First-principles data

Y2TeS (space group P63/mmc, No. 194) by PET-MAD-S 1.6 (machine-learned potential) => stiffness matrix element C44 60.33 GPa, Hill-averaged Poisson ratio 0.248, polycrystalline longitudinal sound velocity 4.774 km s⁻¹, polycrystalline transverse sound velocity 2.764 km s⁻¹, Debye temperature from elastic constants 312.5 K
Al5N4P (space group Imm2, No. 44) by DFT-r2SCAN => formation enthalpy -1.26 eV per atom
LuNi3Cu2 (space group P6/mmm, No. 191) by DFT-PBEsol => D(E) averaged from about 0.4 eV below to about 0.4 eV above E_F 0.829 states/eV per atom, frequency of the highest optical mode at Γ in the computed cell 356.1 cm⁻¹
Hf2Mn3Fe (space group R-3m, No. 166), -1% axial strain in the [0001] direction by SevenNet-l3i5 (machine-learned potential) => average volume per atom 14.3 Å³/atom
Ti3Ta6Mo2W (space group Immm, No. 71) by EAM (force field) => polycrystalline shear modulus in the Voigt-Reuss-Hill approximation 72.47 GPa, E_Hill 191.8 GPa, frequency of the highest optical mode at Γ in the computed cell 257.9 cm⁻¹, mixing enthalpy with respect to Immm TiTa2Mo and Immm TiTa2W -0.558 meV/atom, Hill-averaged Poisson ratio 0.324, polycrystalline longitudinal sound velocity 4.639 km s⁻¹
RbLiWO4 (space group I-4) by AM05 => formation enthalpy -2.29 eV per atom
cerium oxyselenide (space group P-3m1, No. 164), in the Ce2O2S lattice by DFT-HSE06 => net magnetic moment μ 0.40 Bohr magnetons per atom
Ga2SbSe (space group R-3m, No. 166) by DFT-PBEsol => average volume per atom 21.6 Å³/atom
NaScOsH6 (space group F-43m, No. 216) by r2SCAN+rVV10+SOC => harmonic average of the effective mass of holes over crystal directions 3.510 mₑ
LaCuSi (space group P63/mmc, No. 194), -3% axial strain in the [11-20] direction by PET-OMat-S (machine-learned potential) => strain energy per atom 6.566 meV/atom, σ (uniaxial, tension positive) -2.978 GPa
zincblende mercuric telluride, +2% axial strain in the [111] direction by optPBE-vdW => average volume per atom 37.8 Å³/atom [lab value: unstrained HgTe (F-43m): volume 33.50 Å³/atom (diffraction)]
NaLiTa2S4 (space group P-3m1), -1.5% biaxial strain in the (0001) plane, other dimensions held by DFT-r2SCAN => strain energy per atom 6.236 meV/atom, half-trace of the in-plane stress tensor (compression negative) -4.131 GPa
Pt3CuAl2 (space group P3m1, No. 156) by PET-OMat-S (machine-learned potential) => polycrystalline shear modulus in the Voigt-Reuss-Hill approximation 23.15 GPa, E_Hill 66.19 GPa, stiffness matrix element C11 200.3 GPa, stiffness matrix element C12 131.9 GPa, stiffness matrix element C13 118.2 GPa, stiffness matrix element C33 279.2 GPa
BaZnPH (space group P3m1, No. 156) by WC => calculated direct band gap 1.496 eV
Al4NP2As (space group Amm2, No. 38) by GFN1-xTB (tight binding) => Debye temperature from elastic constants 416.2 K
Ti3GaN (space group P4/mbm, No. 127) by WC => calculated bandgap energy 0.00 eV